Q: What does r²SCAN give for the cobalt manganese germanide Co2MnGe in Cmcm?
A: The ρ is 8.77 g/cm³, the energy above the lowest-energy combination of other phases is 53 meV atom⁻¹, the cohesive energy is 4.36 eV atom⁻¹ and the DOS at the Fermi level is 0.36 per eV per atom.

Q: What does r2SCANh give for Ba8Sr8Ti15SnO48 in Imm2?
A: The calculated band gap Eg is 3.15 eV.

Task: estimate the HSE06 result for the aluminum bismuth arsenide Al4Bi3As in I-42m.
Answer: calculated band gap Eg 0.76 eV

Q: What does r²SCAN give for YBi2O4Br in P4/mmm?
A: The net magnetic moment μ is 0.00 μB per atom.

Q: What does HSE06 give for AcAgOSe in P4/nmm?
A: The atomic volume is 21.4 Å³ per atom.

Q: What does r2SCAN+rVV10 give for the magnesium vanadium oxide MgV8O20 in Pm?
A: The formation energy from the elements is -2.56 eV atom⁻¹.

Q: What does HSE06 give for BiSbO4 in Pnna?
A: The calculated band gap Eg is 4.22 eV.

Task: estimate the r²SCAN result for HgGa4As4S in R3m.
Answer: formation energy from the elements -0.42 eV atom⁻¹

Q: What does r²SCAN give for CuNi2O4 in P-1?
A: The atomic volume is 9.9 Å³ per atom.

Q: What does r2SCAN+rVV10 give for the aluminum oxide Al2O3 in Cc?
A: The atomic volume is 12.5 Å³ per atom.
Experiment gives Al2O3 (R-3c) a volume of 8.47 Å³/atom (diffraction).

Task: estimate the r²SCAN result for YB2C2(112) surface in P4/mbm.
Answer: work function 2.59 eV

Q: What does r2SCAN+rVV10 give for the dysprosium zinc sulfide Dy2ZnS4 in Pnma?
A: The atomic volume is 23.5 Å³ per atom.

Q: What does r2SCAN0 give for the yttrium scandium oxide YScO3 in Pnma?
A: The formation energy from the elements is -3.92 eV atom⁻¹.

Q: What does r²SCAN give for the strontium hafnium oxide SrHfO3 in Pnma?
A: The atomic volume is 13.6 Å³ per atom.

Q: What does band alignment in G0W0 (on r2SCAN's bands) give for the (100) surface plane of barium bismuth oxide Ba2Bi2O5 in P2_1/c?
A: The IP (G0W0, most stable surface) is 5.79 eV and the G0W0 electron affinity of the most stable surface is 2.58 eV.

Q: What does r2SCAN+U give for SrCuF4 in I4/mcm?
A: The formation energy from the elements is -3.08 eV atom⁻¹.